Q: What does HSEsol give for the silver vanadium oxide Ag3VO4 (Cc)?
A: The V/N is 14.7 Å³ per atom.
As measured, Ag3VO4 (C2/c) has a volume of 14.58 Å³/atom (100 K, diffraction).

Q: What does PET-OMat, harmonic, on a structure that the potential relaxed and DFT didn't give for intermetallic Zr3Ti2Mn3 (P6/mmm)?
A: The lowest zone-center optical phonon frequency (MLIP, imaginary shown as negative) is 33 cm^-1, the highest zone-centre mode wavenumber from an ML force field neglecting LO/TO splitting is 302 cm^-1, the lowest cell-doubling zone-boundary phonon frequency (MLIP, imaginary modes shown as negative) is 17 cm^-1, the wavenumber of the largest imaginary mode from a machine-learned force field (written as negative, 0 if absent) is 0 cm^-1, the maximum phonon frequency (machine-learning potential) is 315 cm^-1 and the average vibrational frequency calculated with a machine-learned force field is 176 cm^-1.

Task: estimate the r2SCAN result for Mn3AlB4 (Pmmm).
Answer: largest atomic magnetic moment 2.58 μ_B, magnetization 0.00 T, magnitude of the spin polarisation P at the Fermi energy 0.00 % and magnetic energy difference ΔE = E_other − E_FM (lowest-energy other order) -167 meV per magnetic atom

Task: estimate the HSEsol result for the cesium potassium lithium antimonide CsKLiSb (P-3m1).
Answer: V/N 37.5 Å³ per atom

Q: What does r2SCAN+U give for LTT La2NiO4 (001)?
A: The surface energy σ is 1.14 J m⁻².

Q: What does r2SCAN give for intermetallic NaPdZn (Cmcm)?
A: The calculated band-gap energy is 0.00 eV.

Task: estimate the r2SCAN result for Mg12Bi7Sb (R-3).
Answer: E_f -0.31 eV atom⁻¹

Task: estimate the r2SCAN result for Ba2O(O2) (C2/m).
Answer: crystal density 5.77 g/cm³, E_hull (compound itself excluded from the hull) 3 meV per atom and atomisation energy per atom 4.87 eV atom⁻¹

Task: estimate the DD-r2SCANH with spin-orbit coupling result for tetragonal BaC2 (I4/mmm).
Answer: energy by which the lowest direct gap exceeds the band gap with the DD-r2SCANH functional 0.46 eV

Task: estimate the r2SCAN result for MoCu6 (P-1).
Answer: calculated band-gap energy 0.00 eV

Task: estimate the r2SCAN+rVV10 result for HgGe2Bi2 (P1).
Answer: E_f 0.04 eV atom⁻¹

Q: What does r2SCAN give for intermetallic MnFeCo2Al3 (I4mm)?
A: The net spin moment is 0.00 Bohr magnetons per atom.

Task: estimate the r2SCAN+rVV10 result for Ag2MnSe3S (Pmn21).
Answer: crystal density 5.76 g/cm³, E_hull (compound itself excluded from the hull) 30 meV per atom, atomisation energy per atom 3.35 eV atom⁻¹ and DOS at the Fermi level 0.25 per eV per atom

Q: What does r2SCAN give for TaVWCrAgAl (P4mm)?
A: The largest atomic magnetic moment is 3.37 μ_B, the magnetization is 0.00 T and the magnitude of the spin polarisation P at the Fermi energy is 0.00 %.

Q: What does r2SCAN give for intermetallic HfVZn2 (R-3m)?
A: The net spin moment is 0.00 Bohr magnetons per atom.

Task: estimate the r2SCAN result for NbPO5 (101) (C2221).
Answer: IP 8.68 eV

Task: estimate the r2SCAN result for the calcium vanadium sulfide CaV2S3 (R-3c).
Answer: G 52 GPa and Young's modulus 127 GPa

Task: estimate the PET-OMATPES, in a cluster expansion on structures that the potential relaxed and DFT didn't result for Co3NiAlSi3 (R3) (pair: Co Ni).
Answer: ordering energy from an MLIP-based cluster expansion -4 meV per atom

Q: What does r2SCAN give for the barium vanadium arsenide BaV2As2 (I4/mmm)?
A: The V/N is 22.2 Å³ per atom.

Task: estimate the r2SCAN+rVV10 result for ZnAlPO (P2).
Answer: E_f -1.47 eV atom⁻¹

Task: estimate the r2SCAN+U result for the copper iron hafnium oxide CuFeHf2O6 (P21/c).
Answer: E_f -2.77 eV atom⁻¹

Q: What does r2SCAN give for the strontium lanthanum copper nitride SrLaCuN2 (I4mm)?
A: The net spin moment is 0.00 Bohr magnetons per atom.

Task: estimate the r2SCAN result for the cobalt hafnium niobium nitride Co2Hf2NbN5 (P-3m1) (remark: the magnetic order is undecided).
Answer: net spin moment 0.40 Bohr magnetons per atom

Q: What does r2SCAN give for intermetallic Zr4CoPd4Pb4 (001) (P-42m)?
A: The work function is 4.02 eV.

Q: What does r2SCAN give for the tantalum cobalt boride TaCoB (P-62m)?
A: The net spin moment is 0.00 Bohr magnetons per atom.

Q: What does r2SCAN give for brookite TiO2 (031) (Pbca)?
A: The surface energy σ is 0.98 J m⁻².
Experiment gives TiO2 (brookite, Pbca) a mean surface energy of 1 J/m² (calorimetry).

Q: What does r2SCAN+rVV10 give for Cs8CrO5(N3)3F (P1)?
A: The E_f is -1.15 eV atom⁻¹.

Task: estimate the r2SCAN result for the (20-21) surface of WTc3C2 (P-6m2).
Answer: surface energy σ 3.29 J m⁻²

Q: What does r2SCAN+rVV10 give for NH4CrCl3 (Cc)?
A: The V/N is 13.8 Å³ per atom.

Task: estimate the r2SCAN result for L12 Mn3Ir (Pm-3m).
Answer: net spin moment 0.93 Bohr magnetons per atom

Task: estimate the r2SCAN result for the (113) face of iron palladium zinc phosphide FePd2ZnP (P4/nmm).
Answer: surface energy σ 1.25 J m⁻²

Task: estimate the r2SCAN result for intermetallic VPd2Au (I4/mmm).
Answer: crystal density 12.53 g/cm³, E_hull (compound itself excluded from the hull) -34 meV per atom, atomisation energy per atom 4.35 eV atom⁻¹ and DOS at the Fermi level 0.47 per eV per atom